[r2SCAN meta-GGA] CaPtGa5 (space group P4/mmm, no. 123): E_form = -0.49 eV atom⁻¹
[r2SCAN meta-GGA] UPtZn (space group Pnma): E_form = -0.70 eV atom⁻¹
[derived from a search for surface states (r²SCAN)] ZnBe2Te3 (space group Cc, no. 9) (remark: may differ on a face or cut of like energy): bulk bandgap retention at the surface with a semilocal functional = 90 %
[r2SCAN meta-GGA] Ho2Ni3Ir (space group R-3m, no. 166): modulus of rigidity = 55 GPa, Young's modulus (Y) = 148 GPa
[r2SCAN meta-GGA] Na7Sr8Mn8AgH48 (space group Cm, no. 8): compression modulus = 36 GPa
[HSEsol] Cs12Hg12InSb11Se36 (space group Cm): computed band-gap energy = 1.72 eV
[r²SCAN+rVV10] Sc3SbTe2 (space group R-3m): compression modulus = 71 GPa
[r2SCAN meta-GGA] LaRhSi3 (space group I4mm), (100) surface: surface formation energy = 1.20 J m-2
[r²SCAN+rVV10] Rb2MgBr4 (space group I4/mmm), (001) surface: ionisation energy = 6.07 eV
[r2SCAN meta-GGA] ScZr3N4 (space group Pm-3m, no. 221), (100) surface: DFT-r2SCAN adsorption energy of atomic hydrogen = -0.37 eV, DFT-r2SCAN adsorption energy of atomic nitrogen = 0.32 eV, r2SCAN-calculated ΔΔE_ads(H − N) = -0.68 eV
[r²SCAN+U] MnFeSiO4 (space group Pnma, no. 62), neutral O monovacancy, under oxygen-rich conditions: defect formation enthalpy ΔH_f = 5.65 eV
[r2SCAN meta-GGA] Zr3Mn4Ge4 (space group Immm, no. 71): E_form = -0.57 eV atom⁻¹
[r²SCAN+rVV10] Sr2(O2)F2 (space group C2/m, no. 12), (001) surface: surface formation energy = 0.52 J m-2
[the study of adsorption in HSE06+D4 (starting from r²SCAN's structures)] N-Nb2O5, (001) surface: CO adsorption energy (HSE06+D4) = -0.33 eV
[r2SCAN meta-GGA] Hf2Ti3Ge4 (space group Pnma, no. 62), (021) surface: E_vac − E_F = 4.07 eV
[r2SCAN meta-GGA] B3 MgSe: crystallographic density D_x = 3.26 g/cm³, E_compound − E_competing phases = 5 meV/atom, cohesion energy = 3.59 eV atom⁻¹ [experiment: MgSe (cubic): density 4.2 g/cm³; MgSe (phase not stated): cohesive energy 662 kJ/mol (heats of formation)]
[r²SCAN, against HSE06's band edges] Bi2Mo3O12 (space group P21/c), interstitial F: donor transition level below the conduction band minimum = 2.56 eV, acceptor energy level E_A measured from the top of the valence band = 1.13 eV, distance of the deepest charge transition level from the closer band edge = 1.13 eV
[r2SCAN meta-GGA] Cu2ZrTe3 (space group C2/m, no. 12): E_form = -0.61 eV atom⁻¹
[r2SCAN meta-GGA] Hf2Ga2Al (space group Fdd2, no. 43), (100) surface: E_vac − E_F = 4.04 eV
[r2SCAN meta-GGA] BaGa12O19 (space group P6_3mc, no. 186), (0001) surface (remark: may be polar): surface formation energy = 1.24 J m-2
[r2SCAN meta-GGA] Ag2InGaO4 (space group C2/m, no. 12), neutral O monovacancy: net magnetic moment of the vacancy supercell relative to the pristine supercell = 0.00 μ_B
[r2SCAN meta-GGA] CaAgBi2 (space group I4/mmm, no. 139): magnetic moment = 0.00 μ_B/atom
[derived from a search for surface states (r²SCAN+rVV10)] Ag2HgSiTe4 (space group I-4, no. 82) (remark: a learned potential puts a cut that couldn't be used 0.07 J/m² lower): bulk bandgap retention at the surface with a semilocal functional = 100 %
[r2SCAN meta-GGA] Zr2Al4C5 (space group R-3m, no. 166): volume per atom = 12.0 Å^3/atom [experiment: Zr2Al4C5 (R3m): volume 11.86 Å³/atom (diffraction)]
[r²SCAN+rVV10] ThTaGe2 (space group Pnma, no. 62), (110) surface: E_vac − E_F = 3.79 eV
[r²SCAN+rVV10] YZrSb (space group I4/mmm, no. 139), (001) surface: E_vac − E_F = 2.52 eV
[the study of a defect (r²SCAN+rVV10, against HSE06's band edges)] orthorhombic GeS (space group Pnma), Ag on Ge's site: ΔH_f of the defect at E_F = E_VBM + E_g/2 in its most favorable growth limit = 0.23 eV
[r2SCAN meta-GGA] CuSbP2Te6 (space group R-3, no. 148): high-frequency dielectric constant ε_∞ (r2SCAN) = 17.15
[r²SCAN+rVV10] SrIn2 (space group P6_3/mmc, no. 194): E_form = -0.63 eV atom⁻¹
[r2SCAN meta-GGA] Na3InS3 (space group C2/c, no. 15): modulus of rigidity = 12 GPa, Young's modulus (Y) = 31 GPa
[r2SCAN meta-GGA] CuCd2GaTe4 (space group I-4, no. 82): modulus of rigidity = 20 GPa, Young's modulus (Y) = 51 GPa
[r2SCAN meta-GGA] NaLaPdO3 (space group C2/m, no. 12): crystallographic density D_x = 6.17 g/cm³, E_compound − E_competing phases = 39 meV/atom, cohesion energy = 5.08 eV atom⁻¹